First-principles data

| Crystal | Space group | System | Functional | Magnetic moment [μB/atom] | experiment |
|---|---|---|---|---|---|
| AlO6Pr2Ti | R-3 | - | r²SCAN | 0.50 | - |
| F9Fe2K3Ni | P4/mmm | - | r²SCAN | 0.41 | - |
| PtSSe3V | P3m1 | (0001) plane strained biaxially by -0.8% | LDA | 0.19 | - |
| Ni5Pd2 | R-3m | AFM, alternating (11-20) planes | GGA-PBEsol | 0.00 | - |
| CoAg3 | P-6m2 | -1% biaxial strain in the (0001) plane | GGA-PBE | 0.44 | - |
| Rb2AgCrF6 | Fm-3m | -3% uniaxial strain along [110] | GGA-PBE | 0.30 | - |
| Al3MnO6 | R3 | - | GGA-PBEsol | 0.40 | - |
| FeNi | Pm-3m | lattice fixed to that of FePd | SCAN | 2.05 | unstrained Fe0.5Ni0.5 (alloy, Fm-3m): saturation moment per atom = 1.65 μB (magnetisation) |